Al$_3$P$_2$As in P3m1, (11$\bar{2}$0)-oriented surface, film thickness 3.9 Å
functional: LDA
valence band maximum below the vacuum level: 6.07 eV

ScCoSi in Pnma, (010)-oriented surface, film thickness 6.0 Å
functional: PBE
work function Φ: 4.03 eV

In$_2$AlAs$_2$Sb in Imm2
functional: SevenNet-0 (machine-learned potential)
minimum optical phonon frequency ω$_{min}$ at the Γ point (imaginary modes negative): 49.18 cm^-1

Ti3CN2 in P-3m1, neutral N interstitial, 24-atom cell, from the pure elements
functional: PBE
E$_f$: 3.82 eV

Al$_2$O$_3$ (aluminum(III) oxide), (0001)-cut slab, approximately 9 Å thick, with Sc on the outermost Al sites
functional: PBEsol
E$_{vac}$ − E$_{CBM}$: 1.03 eV

LaGaO$_3$ (lanthanum gallium oxide) in Imma
functional: PBE
V/N: 12.2 A^3/atom
experiment: LaGaO3 (Pnma): volume = 11.78 Å³/atom (diffraction)

Cu2InGaO4 in Pmma, neutral Ga-on-Cu antisite (site 2 of 2), 32-atom cell
functional: PBE
mean radial shift ⟨Δr⟩ of the defect's first neighbours (negative if inward): 0.052 angstrom
maximum host-atom displacement Δr$_{max}$: 0.095 angstrom

β-disilver selenide, (001)-oriented surface, film thickness 3.8 Å
functional: PET-MAD-S 1.6 (machine-learned potential)
surface energy: 0.35 J m-2

ScV$_4$N$_5$ in P4/mmm, (101)-oriented surface, film thickness 8.5 Å
functional: PBE
remark: doubtful: the cells may differ in a second way, such as a distortion that only some of them made, so their differences needn't come from the stated change
work function Φ: 3.02 eV

CrSBr (chromium thiobromide) in Pmmn, atomically thin sheet, thickness of 2 layers
functional: MS2
maximum local spin moment: 2.931 Bohr magnetons

MnP-type palladium monosilicide
functional: PBE
remark: doubtful: it includes the strain energy of another functional's geometry
enthalpy of formation: -0.53 eV/atom
experiment: formation enthalpy = -57.7 kJ/mol (298 K)

YScN$_2$, (100)-cut slab, ≈8-Å-thick layer, film plane {110} in the underlying cubic frame
functional: PBE
cell parameter a: 3.356 angstrom
b: 9.409 angstrom
mean nearest-neighbor separation: 2.197 angstrom
height difference Δz between the highest and lowest atoms: 6.649 angstrom

bcc molybdenum, (110)-oriented surface, film thickness 6.7 Å
functional: PBEsol
DOS within ~0.2 eV of E$_F$: 1.041 states/eV per atom

ordered W$_{0.5}$Mo$_{0.5}$B$_2$ in R3m, C substituting for B (site 3 of 4), dopant: C, 25%
functional: PBE
DOS within ~0.4 eV of E$_F$: 0.406 states/eV per atom

Ca4Al6O13 in I-43m, neutral O vacancy (4-fold site), 46-atom cell
functional: PBE
calculated maximum gap around the Fermi energy: 2.710 eV
calculated E$_{LUMO}$ − E$_{HOMO}$: 1.453 eV

Fe2GeSi in P-6m2
functional: r2SCAN
DOS within ~0.4 eV of E$_F$: 0.597 states/eV per atom
spin polarization near the Fermi level: -9.93 %
maximum local spin moment: 1.924 Bohr magnetons

ordered In$_{0.4}$Al$_{0.2}$Ga$_{0.4}$As in P1
functional: PET-MAD-S 1.6 (machine-learned potential)
arithmetic mean of the Voigt and Reuss shear moduli: 34.01 GPa
E$_{Hill}$: 85.95 GPa
highest Gamma-point phonon wavenumber of the calculated cell: 336.8 cm^-1
In$_2$Ga$_3$As$_5$–In$_2$Al$_3$As$_5$ mixing energy (C2 endmembers as reference): 1.087 meV/atom

TaP (tantalum monophosphide) in P$\bar{6}$m2
functional: PBE
remark: doubtful: it includes the strain energy of another functional's geometry
enthalpy of formation: -0.96 eV/atom

C15b HfNi$_5$, neutral C in an interstitial position, 24-atom simulation cell
functional: PBEsol
DOS within ~0.4 eV of E$_F$: 0.940 states/eV per atom

ZnS (zinc monosulfide) in P4$_2$/mnm
functional: r2SCAN
calculated minimum vertical band gap: 2.864 eV
experiment: ZnS (sphalerite, F-43m): band gap = 3.7 eV (0 K)

TaNbN2 in C2
functional: PBEsol
V/N: 10.7 A^3/atom

BN (boron nitride) in P$\bar{6}$m2, atomically thin sheet, layer count 1
functional: LDA
calculated band-gap energy: 4.57 eV
experiment: BN (P-6m2): optical gap = 5.83 eV (film, 1 layer, UV-vis absorption)

TiTaNbMo$_3$ in Cmm2
functional: LDA
enthalpy of formation: -0.10 eV/atom

3R-molybdenum(IV) selenide, atomically thin sheet, thickness of 2 layers
functional: LDA
hole eff. mass (directional harmonic avg.): 1.319 m_e

ScZnAlO$_4$ in R3m
functional: PBEsol
remark: doubtful
hole eff. mass (directional harmonic avg.): 1.067 m_e

Li$_2$PdO$_2$ in Immm, N substituting for O, dopant: N, 4.17%
functional: PBE
calculated maximum gap around the Fermi energy: 0.592 eV
calculated E$_{LUMO}$ − E$_{HOMO}$: 0.592 eV

Al2NP in P3m1, neutral O interstitial, under -2% of biaxial strain in the (0001) plane (on the ordered crystal's own axes), 36-atom cell, from the pure elements
functional: PBEsol
remark: doubtful
E$_f$: -2.01 eV

In$_6$PAs$_3$Sb$_2$ in P3m1
functional: PBE
enthalpy of formation: -0.02 eV/atom

hexagonal gallium mononitride, (10$\bar{1}$0)-oriented surface, film thickness 8.4 Å
functional: PBE+D3
remark: doubtful: it includes the strain energy of another functional's geometry
surface energy: 1.91 J m-2

CaCd$_2$Sb$_2$ in P$\bar{3}$m1, (10$\bar{1}$1)-oriented surface, film thickness 7.1 Å
functional: PBE+D3(BJ)
valence band maximum below the vacuum level: 4.49 eV

FeRu2Co3Ni6 in Cm
functional: MACE-MPA-0 (machine-learned potential)
enthalpy of formation: 0.08 eV/atom

Ga$_4$As$_3$N in P$\bar{4}$3m
functional: r2SCAN
calculated band-gap energy: 0.00 eV